Calculated properties

* MnVO4 [Cmcm], +1.5% [100] uniaxial strain: DFT (LDA) volume 10.5 Å³ per atom
* Al2SiO5 [Pnnm], +4.5% uniaxial strain along [001], other dimensions held: DFT-PBEsol hole mass (harmonic mean over directions) 3.073 m_e, energy relative to the unstrained cell 20.74 meV/atom, uniaxial stress, positive in tension 13.69 GPa
* Zr4VC5 [R-3m], under biaxial strain of +0.75% in the (0001) plane: PET-MAD-S 1.6 (machine-learned potential) volume 12.4 Å³ per atom
* stannite Cu2HgSnSe4 [I-42m]: DFT-PBEsol volume 24.2 Å³ per atom; vs measured: volume = 24.25 Å³/atom (diffraction)
* Na2CdGeO4 [Pmm2]: DFT-PBE formation energy -1.29 eV per atom
* Cr3Fe3Ge2 [Amm2]: DFT-PBEsol magnetic moment 0.78 μB per atom
* VWN2 [P-6m2]: SevenNet-0 (machine-learned potential) (remark: without LO-TO splitting) highest zone-center phonon 420 cm⁻¹
* Pb2SnCd2S5 [R3m]: B3LYP theoretical band gap 1.51 eV
* ordered MoS1.5Se0.5 [P3m1], +3.6% [11-20] uniaxial strain: GFN1-xTB (tight binding) (remark: doubtful: it relaxed to a cell whose proportions differ from the given one's by over 8%) volume 18.9 Å³ per atom
* Pb2RuTaO6 [P4/mmm]: MACE-MPA-0 (machine-learned potential) elastic constant C44 42.89 GPa
* MoCoSi [Amm2], +1.5% [001] uniaxial strain, lateral dimensions fixed: DFT-PBEsol density of states within about 0.4 eV of the Fermi level 0.693 states/eV per atom, energy relative to the unstrained cell 3.608 meV/atom, uniaxial stress, positive in tension 6.530 GPa
* BiSbSTe2 [Cm], under biaxial strain of +0.8% in the (100) plane: PBE+D3(BJ) lattice constant a 19.43 Å, lattice constant b 4.227 Å, lattice constant c 7.333 Å, density 6.876 g/cm³, mean distance to the nearest neighbour 2.922 Å, shortest distance from S to its first shell of neighbours 2.709 Å